Simulation summary

crystal, symmetry, case, functional, remark, result, measured
trigonal Zn5CdS4Se2, #156, -, PBE, -, lowest optical phonon at the zone centre (negative if imaginary) 33.97 cm⁻¹, -
hexagonal mercury(II) telluride, #194, -, r²SCAN, doubtful, lattice constant a 4.814 Å; lattice constant c 7.271 Å, -
trigonal WTaS3Se, #156, +1% biaxial strain in the (0001) plane, PBE, -, density of states within about 0.2 eV of the Fermi level 0.409 states/eV per atom, -
cubic Pb2MgTeO6, #225, -, PBEsol, -, volume 12.7 Å³ per atom, volume = 12.72 Å³/atom (diffraction)
rhombohedral ordered Si0.5Ge0.5, #166, +1% uniaxial strain along [11-20], HSE06@PBE, -, calculated band gap 0.85 eV, "Si0.5Ge0.5 (alloy, amorphous): optical gap = 1.45 eV (film, hydrogenated a-Si,Ge:H, about 50 at.% Ge, glow discharge, Tauc plot)"
monoclinic VNbHf2N4, #12, -0.8% uniaxial strain along [010], PBEsol, -, "density of states within about 0.2 eV of the Fermi level 0.400 states/eV per atom; spin polarisation near the Fermi level -3.02 %; largest spin moment on one atom 0.403 μB; energy relative to the unstrained cell 0.795 meV/atom; uniaxial stress, positive in tension -3.007 GPa", -
trigonal AlInCu2O4, #164, +1.5% biaxial strain in the (10-10) plane, HSE06, -, calculated band gap 2.00 eV, -
monoclinic dichlorotrisulfane, #14, -, r²SCAN+D3(BJ), doubtful, electron effective mass 0.94 electron masses, -
trigonal ordered Mg0.375Zn0.625O, #156, +4.5% shear strain between [11-20] and [0001], PBE, -, electron effective mass 0.23 electron masses, -
tetragonal Ge3C, #115, -, GFN1-xTB (tight binding), -, volume 18.0 Å³ per atom, -
H3OBr, -, nanosheet, HSE06, -, calculated smallest direct gap 6.481 eV, -
ilmenite-type zinc tin trioxide, -, -0.5% biaxial strain in the (10-10) plane, PBEsol, -, lattice constant c 13.97 Å; density 6.767 g/cm³; mean distance to the nearest neighbour 2.028 Å; shortest distance from O to its first shell of neighbours 2.019 Å; longest distance from O to its first shell of neighbours 2.304 Å; strain normal to the (10-10) plane 0.474 %, "unstrained ZnSnO3 (ilmenite, R-3): a = 5.284, c = 14.091 Å (powder X-ray diffraction)"